Task: estimate the r2SCAN result for zircon-type scandium orthovanadate (No. 141).
Answer: bulk modulus B0 164 GPa
Experiment gives ScVO4 (I41/amd) a bulk modulus of 178 GPa (zircon, 300 K, high-pressure powder XRD).

Q: What does PBEsol give for tetragonal CaRuRhP2 (No. 119)?
A: The bulk modulus B0 is 138 GPa.